At the HSE06@PBE level, InGaAlN3 (P3m1) shows a computed smallest direct gap of 1.555 eV.
At the WC level, Pt2Si (diplatinum silicide) (I4/mmm) (ε_biax = +2.4% in the (110) plane) shows a D(E) averaged from about 0.2 eV below to about 0.2 eV above EF of 0.261 states/eV per atom and an average vF of 10.35 10⁵ m/s.
According to rev-vdW-DF2, Al2PSb (P-4m2) (under uniaxial strain of +2.4% in the [100] direction) has a lowest optical-branch frequency at the BZ center (negative for an imaginary mode) of 98.38 1/cm.
According to PBE0, InGaZnO4 (IGZO) (R3m) has a computed bandgap energy of 3.64 eV. In the lab, InGaZnO4 (R-3m) shows a band gap of 3.27 eV (powder, optical gap).